We ran DFT-r2SCAN on KNaLaTaO₅ (P4/nmm) and found that its average volume per atom is 15 Å^3/atom.
When K₂CeF₆ (P3̄m1) is calculated with DFT-r2SCAN, the average volume per atom is 17 Å^3/atom.
When TlFeSbBr₆ (P1̄) is calculated with r2SCAN+rVV10, the average volume per atom is 32 Å^3/atom.
We ran DFT-PBE on V₃B₂ (P4/mbm) and found that its average volume per atom is 10 Å^3/atom. As measured, it has a volume of 10.02 Å³/atom (diffraction).
When NaPbLuF₆ (P3) is calculated with PBE0, the average volume per atom is 13 Å^3/atom.
We ran DFT-r2SCAN on KBeAs (P6̄m2) and found that its average volume per atom is 23 Å^3/atom.
We ran DFT-r2SCAN on rhenium dioxide (I4/m) and found that its average volume per atom is 11 Å^3/atom. When ReO2 (Pbcn) is measured, the volume is 10.41 Å³/atom (diffraction).
When SrCu₂O₄ (Fmmm) is calculated with DFT-r2SCAN, the average volume per atom is 14 Å^3/atom.
We ran DFT-r2SCAN on Rb₂CuVS₄ (Fddd) and found that its average volume per atom is 27 Å^3/atom. When it is measured, the volume is 26.55 Å³/atom (293 K, diffraction).
We ran DFT-r2SCAN on Rb₂PdClF₃ (P1) and found that its average volume per atom is 24 Å^3/atom.
When Ho₅Ni₃Be (Imm2) is calculated with DFT-r2SCAN, the average volume per atom is 21 Å^3/atom.
When YZrCo₄Sn₂ (P4/mmm) is calculated with DFT-r2SCAN, the average volume per atom is 16 Å^3/atom.